DFT results

Hf<sub>2</sub>TiN<sub>3</sub> (space group C2/m, no. 12) (+1.2% [001] uniaxial strain) was studied in GGA-PBE, where its N(E) within ~0.4 eV of E<sub>F</sub> equals 0.368 states/eV per atom, its strain-induced change in total energy equals 1.762 meV per atom and its uniaxial stress σ (positive in tension) equals 4.266 GPa. Within GGA-PBEsol, Hg2STe (space group P3m1) (+1% uniaxial strain along [0001]) is found to have a strain-induced change in total energy of 0.501 meV per atom and a uniaxial stress σ (positive in tension) of 0.606 GPa. Within optB88-vdW, ordered In<sub>0.5</sub>Al<sub>0.5</sub>N (space group P3m1, no. 156) is found to have a V/N of 13 Å³ per atom. Within LDA, a freestanding sheet of ordered W<sub>0.5</sub>Mo<sub>0.5</sub>S<sub>1.5</sub>Se<sub>0.5</sub> (remark: doubtful) is found to have a conduction band minimum below the vacuum level of 4.5 eV. Within AM05, ordered Li<sub>0.5</sub>Na<sub>0.5</sub>Br (space group P4/mmm, no. 123) (remark: doubtful) is found to have a hole effective mass (harmonic mean over directions) of 1.232 m₀. fcc titanium was studied in SCAN, where its N(E) within ~0.2 eV of E<sub>F</sub> equals 1.602 states/eV per atom, its Fermi velocity averaged over the Fermi surface equals 3.450 10⁵ m/s, its Hill shear modulus equals 43.42 GPa, its Young's modulus (Voigt–Reuss–Hill average) equals 115.6 GPa, its C<sub>11</sub> equals 138.2 GPa and its C<sub>12</sub> equals 102.1 GPa. When Ti (P63/mmc) is measured, the shear modulus is 43 GPa (approximate) and the Young's modulus is 103 GPa (in compression). Within LDA, ordered Ga<sub>0.5</sub>Al<sub>1.5</sub>O<sub>3</sub> (space group Cm, no. 8) is found to have a V/N of 9 Å³ per atom. Within revPBE+D3(BJ), indium(II) sulfide (space group Fm-3m, no. 225) (constrained to the InSe lattice) is found to have a N(E) within ~0.2 eV of E<sub>F</sub> of 0.541 states/eV per atom and a Fermi velocity averaged over the Fermi surface of 7.059 10⁵ m/s. Within PET-MAD-S 1.6 (machine-learned potential), Ca<sub>3</sub>CdF<sub>8</sub> (space group Pm-3m, no. 221) is found to have a V/N of 13 Å³ per atom. InGaSe2 (space group R3m) was studied in r2SCAN+D3(BJ) (remark: doubtful: it includes the strain energy of another functional's geometry), where its formation enthalpy equals -0.6 eV/atom. Li<sub>4</sub>ZrS<sub>3</sub>O (space group Cmc2<sub>1</sub>, no. 36) (-1.6% [100] uniaxial strain) was studied in HSE06@PBE, where its computed band gap equals 3.9 eV. 15R-carborundum was studied in r²SCAN, where its computed direct band gap equals 3.698 eV. In experiments on SiC (cubic, F-43m), the smallest direct gap is 6.0 eV (300 K). hawleyite (cadmium(II) sulfide) (-3% [001] uniaxial strain) was studied in GGA-PBEsol, where its strain-induced change in total energy equals 1.886 meV per atom and its uniaxial stress σ (positive in tension) equals -0.740 GPa. Within GGA-PBE, hexagonal Ni<sub>2</sub>In (space group P6<sub>3</sub>/mmc, no. 194) (remark: doubtful: it includes the strain energy of another functional's geometry) is found to have a formation enthalpy of 0.0 eV/atom. Within MACE-MPA-0+D3(BJ) (machine-learned potential), NaLiY2S4 (space group P1) (Cm order) is found to have a V/N of 21 Å³ per atom. ordered Cd<sub>0.2</sub>Zn<sub>0.8</sub>Se (space group I-4m2, no. 119) was studied in PBE+D3(BJ), where its V/N equals 24 Å³ per atom. ordered MoS<sub>0.5</sub>SeTe<sub>0.5</sub> (space group P3m1, no. 156) ((0001) in-plane biaxial strain of +1.5%, no out-of-plane cell relaxation) was studied in rSCAN, where its effective mass of electrons equals 0.64 m₀. WMn<sub>3</sub>Zn<sub>4</sub> (space group P4/mmm, no. 123) was studied in MACE-MPA-0 (machine-learned potential), where its formation enthalpy equals 0.2 eV/atom. Within GGA-PBE, Mg<sub>2</sub>CdZn<sub>3</sub>O<sub>6</sub> (space group P3m1, no. 156) is found to have a hole effective mass (harmonic mean over directions) of 0.768 m₀. Within PBE+U, KLaV2O7 (space group P4/mmm) is found to have a net magnetization of 0.0 μB/atom. Within Tersoff (force field), ordered Ge<sub>0.25</sub>Si<sub>0.75</sub> (space group C2, no. 5) (under biaxial strain of -3% in the (001) plane) is found to have a strain-induced change in total energy of 19.74 meV per atom and an average in-plane normal stress (+ tensile, − compressive) of -4.962 GPa. zinc-blende boron monophosphide (space group F-43m, no. 216) was studied in PBE+D3(BJ), where its V/N equals 11 Å³ per atom. Experiment gives it a volume of 11.77 Å³/atom (diffraction). Within PW91, Ba2PbGeF12 (space group C2/m) is found to have a formation enthalpy of -3.0 eV/atom. Within GW (G0W0 from PBE), marcasite-type osmium diphosphide (space group Pnnm, no. 58) (-2% [100] uniaxial strain) is found to have a computed direct band gap of 1.023 eV.